Calculated properties

Q: What does DFT (LDA) give for CsKNa$_{2}$Mg$_{4}$Bi$_{4}$ [I4mm]?
A: The V/N is 31.8 Å³/atom.

Q: What does r2SCAN+D3(BJ) give for Sc$_{2}$OS$_{2}$ [P4/nmm]?
A: The V/N is 17.1 Å³/atom.

Task: estimate the r2SCAN+SOC result for Ga$_{2}$Sn$_{2}$Bi [P4/mbm].
Answer: V/N 25.1 Å³/atom

Task: estimate the MEAM (force field) result for Ag$_{5}$Cu$_{4}$ [P31m].
Answer: V/N 14.8 Å³/atom

Task: estimate the DFT (PBEsol) result for half-Heusler LuPtSb [F$\bar{4}$3m].
Answer: V/N 22.4 Å³/atom

Task: estimate the TM result for SrAs$_{2}$SeS$_{3}$ [P1].
Answer: V/N 26.3 Å³/atom

Task: estimate the DFT (PBEsol) result for Pd$_{4}$Cu$_{3}$In$_{2}$ [C2/m].
Answer: V/N 14.6 Å³/atom

Q: What does DFT (r2SCAN) give for SnSi$_{2}$Ge$_{3}$C$_{2}$ [Pmm2]?
A: The V/N is 16.1 Å³/atom.

Task: estimate the DFT (LDA) result for BaSrAgCuO4 [Pmmm].
Answer: V/N 14.2 Å³/atom

Task: estimate the PET-MAD-S 1.6+D3(BJ) (machine-learned potential) result for GeS$_{2}$ [P2$_{1}$/c].
Answer: V/N 24.5 Å³/atom
In the lab, GeS2 (I-42d) shows a volume of 22.88 Å³/atom (diffraction).

Task: estimate the MACE-MPA-0 (machine-learned potential) result for Pb$_{2}$Ta$_{15}$O$_{32}$ [R$\bar{3}$].
Answer: V/N 13.0 Å³/atom

Task: estimate the PET-MAD-S 1.6 (machine-learned potential) result for MgTl$_{2}$SiSe$_{4}$ [I$\bar{4}$2m].
Answer: V/N 27.0 Å³/atom

Task: estimate the DFT (PBEsol) result for Mg5Sc4 [I4/mmm].
Answer: V/N 22.9 Å³/atom

Q: What does rev-vdW-DF2 give for VSn$_{3}$Se$_{8}$ [P$\bar{3}$m1]?
A: The V/N is 24.5 Å³/atom.

Q: What does MACE-MPA-0 (machine-learned potential) give for Ti$_{4}$Zr$_{2}$Co$_{5}$Rh [I4/mmm]?
A: The V/N is 14.5 Å³/atom.

Q: What does r2SCAN+SOC give for LaCu$_{3}$ [P6$_{3}$/mmc]?
A: The V/N is 18.8 Å³/atom.